Calculated properties

Within PET-MAD-S 1.6 (machine-learned potential), MoPtAl2 (space group P4/mmm) (remark: doubtful: it relaxed to a cell whose proportions differ from the given one's by over 8%) is found to have a bulk modulus of 181 GPa.
Within r²SCAN, BeHg2Zn2Te5 (space group R3m) (remark: without LO-TO splitting) is found to have a top optical phonon of 466 cm⁻¹.
Within r²SCAN, beta-beryllia is found to have a volume of 7.1 Å³ per atom. In experiments on it, the volume is 6.97 Å³/atom (diffraction).
Within HSE, Lu3HfPd4 (space group Cm) (+1.6% uniaxial strain along [001]) (remark: without LO-TO splitting) is found to have a top optical phonon of 155 cm⁻¹.